According to r2SCAN, orthorhombic AlCoMnB$_{2}$ (space group Amm2, no. 38) has a largest spin moment within a sphere of 2.05 μB.
At the r2SCAN level, cubic RhMn$_{4}$Nb (space group F$\bar{4}$3m, no. 216) shows a largest spin moment within a sphere of 3.06 μB.
At the r2SCAN level, CrRh4CuAl2 (space group P4/mmm) shows a largest spin moment within a sphere of 2.59 μB.
According to r2SCAN, trigonal U$_{2}$N$_{2}$S (space group P$\bar{3}$m1, no. 164) has a largest spin moment within a sphere of 1.51 μB. Experimentally, it has an ordered moment of 1.4 μB (for U, 4 K, neutron diffraction).
At the r²SCAN+U level, pyrolusite (MnO$_{2}$) shows a largest spin moment within a sphere of 2.52 μB, a mean spin splitting in the top 1 eV of filled states of 0.087 eV, a mean spin splitting in the bottom 1 eV of empty states of 0.31 eV and a best other order less best altermagnet of 0.1 meV per magnetic atom. In experiments on it, the ordered moment is 2.34 μB (rutile, for Mn, neutron scattering).
At the r²SCAN+U level, rhombohedral PuScNa$_{2}$O$_{6}$ (space group R$\bar{3}$, no. 148) shows a largest spin moment within a sphere of 1.23 μB.
According to r²SCAN+U, Ac2MgCoO6 (space group Fm-3m) has a largest spin moment within a sphere of 0.98 μB.
At the r2SCAN level, tetragonal In$_{5}$CrHf (space group P4/mmm, no. 123) shows a largest spin moment within a sphere of 3.44 μB.